{"compound": "AlSb", "system": "2D sheet", "method": "DFT (PBEsol)", "work function [eV]": 4.18}
{"compound": "ordered Si0.5Ge0.5", "space_group": "P3m1, no. 156", "system": "biaxially strained by +1.6% in the (0001) plane", "method": "GFN1-xTB (tight binding)", "energy relative to the unstrained cell [meV/atom]": 5.742, "mean in-plane stress, positive in tension [GPa]": 2.417}
{"compound": "ordered Si1.5Ge0.5C", "space_group": "Imm2, no. 44", "system": "-1.6% uniaxial strain parallel to [100]", "method": "DFT (PBEsol)", "lattice constant a [Å]": 3.153, "lattice constant b [Å]": 10.21, "lattice constant c [Å]": 4.835, "density [g/cm³]": 3.861, "mean distance to the nearest neighbour [Å]": 1.984, "shortest distance from C to its first shell of neighbours [Å]": 1.908}
{"compound": "cubic perovskite SrTiO3", "system": "+1.6% uniaxial strain parallel to [110]", "method": "PET-MAD-S 1.6 (machine-learned potential)", "energy relative to the unstrained cell [meV/atom]": 2.610, "uniaxial stress, positive in tension [GPa]": 4.355}
{"compound": "Sn2BiTaO6", "space_group": "R-3, no. 148", "method": "DFT (LDA)", "calculated band gap [eV]": 1.84}
{"compound": "Pt2Al3", "space_group": "P-3m1, no. 164", "system": "fixed Pt2Ga3 cell", "method": "DFT (PBE)", "mean distance to the nearest neighbour [Å]": 2.565, "mean distance from the Al site to its first shell of neighbours [Å]": 2.813}
{"compound": "Ta3Al5", "space_group": "Pmmm, no. 47", "method": "PET-OMAD-S (machine-learned potential)", "bulk modulus [GPa]": 143}
{"compound": "WMoS2Se2", "space_group": "Pm, no. 6", "system": "biaxially strained by +1.5% in the (001) plane", "method": "DFT (r2SCAN)", "hole mass (harmonic mean over directions) [m_e]": 0.711}
{"compound": "CsGeBrI2", "space_group": "Pmm2, no. 25", "method": "vdW-DF-cx", "hole mass (harmonic mean over directions) [m_e]": 0.075}
{"compound": "In8P3As5", "space_group": "Amm2", "system": "Amm2 order with 54% unlike pairs", "method": "LAK", "remark": "doubtful: it includes the strain energy of another functional's geometry", "energy relative to the Amm2 order with 42% unlike pairs [meV/atom]": 0.637}
{"compound": "GaS", "system": "2D sheet", "method": "PBE+D3", "calculated smallest direct gap [eV]": 2.386}
{"compound": "BaNiS2", "space_group": "P4/nmm", "method": "DFT (PBEsol)", "volume [Å³/atom]": 20.6, "experiment": "volume 21.82 Å³/atom (diffraction)"}
{"compound": "LiCoF4", "space_group": "P21/c", "system": "-1% uniaxial strain along [100]", "method": "RPBE", "remark": "not the ground state", "calculated band gap [eV]": 0.16}
{"compound": "Cu2InAlO4", "space_group": "P-3m1", "method": "DFT (PBE)", "bulk modulus [GPa]": 144}
{"compound": "K2FCl", "space_group": "P4/mmm, no. 123", "method": "MS2", "mean electron mass [m_e]": 0.52}
{"compound": "Fe4CoPt3", "space_group": "I4/mmm, no. 139", "method": "DFT (LDA)", "calculated band gap [eV]": 0.00}